First-principles data

HISS gives NbRuIrCo intermetallic (Pmmm) (under 4.5 GPa) a lowest optical phonon at the zone centre (negative if imaginary) of 165.8 cm⁻¹.
HSE06 predicts that RbCdIrH6 (F-43m) has a volume of 11.8 Å³ per atom.
r2SCAN predicts that In2SSe2 (Cc) has a static permittivity of 12.9.
HSE06 gives W2O2ClF5 (C2/m) a calculated band gap of 0.00 eV.
PBEsol predicts that Al2PSb (R3m) (at 2 GPa) has a volume of 24.0 Å³ per atom.
PBEsol predicts that Mg2InRu3Ir3Sn3 (Imm2) has a longitudinal speed of sound in a polycrystal of 5.117 km/s, a transverse speed of sound in a polycrystal of 2.820 km/s and an elastic Debye temperature of 373.6 K.
PBEsol predicts that BeZnSeTe (P3m1) has an energy of formation of -0.52 eV per atom.
PBEsol gives YInO3 (Pnma) a static permittivity of 37.4. In the lab, YInO3 (P63cm) shows a static permittivity of 10 (295 K, impedance spectroscopy).